CsNbO<sub>3</sub> [P4mm]; DFT (r2SCAN) (remark: without LO-TO splitting); highest-frequency Γ mode without LO–TO splitting: 863 cm⁻¹
orthorhombic KNbO<sub>3</sub>, +2.4% equibiaxial strain in (001); DFT (r2SCAN) (remark: without LO-TO splitting); highest-frequency Γ mode without LO–TO splitting: 581 cm⁻¹; vs experimental value: unstrained KNbO3 (orthorhombic perovskite, Amm2): highest zone-centre phonon 601 cm⁻¹ (ceramic, Raman)
Ba<sub>2</sub>CuZn [R3m]; DFT-PBEsol (remark: without LO-TO splitting); highest-frequency Γ mode without LO–TO splitting: 150 cm⁻¹
Sc<sub>2</sub>In<sub>3</sub>N<sub>5</sub> [Imm2]; DFT (r2SCAN) (remark: without LO-TO splitting); highest-frequency Γ mode without LO–TO splitting: 628 cm⁻¹
CsRb<sub>2</sub>MgBr<sub>5</sub> [Immm], +0.75% equibiaxial strain in (100); r²SCAN+D3(BJ) (remark: without LO-TO splitting); highest-frequency Γ mode without LO–TO splitting: 253 cm⁻¹
GeBi<sub>2</sub>Se<sub>4</sub> [R3m]; DFT (LDA) (remark: without LO-TO splitting); highest-frequency Γ mode without LO–TO splitting: 204 cm⁻¹
Nb<sub>4</sub>ZnGeC<sub>2</sub> [P-6m2]; PET-OMat-S (machine-learned potential) (remark: without LO-TO splitting); highest-frequency Γ mode without LO–TO splitting: 620 cm⁻¹
Mg3Cu2Se5 [R-3m]; MACE-MPA-0 (machine-learned potential) (remark: without LO-TO splitting); highest-frequency Γ mode without LO–TO splitting: 286 cm⁻¹
TaTi<sub>3</sub>C<sub>2</sub>N<sub>2</sub> [P3m1]; PET-OMAD-S (machine-learned potential) (remark: without LO-TO splitting); highest-frequency Γ mode without LO–TO splitting: 663 cm⁻¹
BiTeF [P3m1]; SevenNet-l3i5+D3(BJ) (machine-learned potential) (remark: without LO-TO splitting); highest-frequency Γ mode without LO–TO splitting: 196 cm⁻¹
Ru<sub>3</sub>AlNi<sub>2</sub> [P3m1]; DFT-PBEsol (remark: without LO-TO splitting); highest-frequency Γ mode without LO–TO splitting: 375 cm⁻¹
NbS2 [R-3m], at 1.5 GPa; DFT (LDA) (remark: without LO-TO splitting); highest-frequency Γ mode without LO–TO splitting: 413 cm⁻¹; vs experimental value: NbS2 (3-layer polytype, R3m) at ambient pressure: highest zone-centre phonon 450 cm⁻¹ (Raman spectroscopy)
La<sub>3</sub>As<sub>2</sub>S [Immm]; SevenNet-0 (machine-learned potential) (remark: without LO-TO splitting); highest-frequency Γ mode without LO–TO splitting: 192 cm⁻¹
LaSc<sub>5</sub>Al<sub>4</sub> [P4/mmm]; PET-OMat-S (machine-learned potential) (remark: without LO-TO splitting); highest-frequency Γ mode without LO–TO splitting: 277 cm⁻¹
ZnIn<sub>2</sub>S<sub>2</sub>Se<sub>2</sub> [C2]; DFT-PBEsol (remark: without LO-TO splitting); highest-frequency Γ mode without LO–TO splitting: 308 cm⁻¹
GaAl<sub>3</sub>P<sub>2</sub>Sb<sub>2</sub> [R3m], +1.2% shear deformation between [11-20] and [1-100]; DFT-PBEsol (remark: without LO-TO splitting); highest-frequency Γ mode without LO–TO splitting: 425 cm⁻¹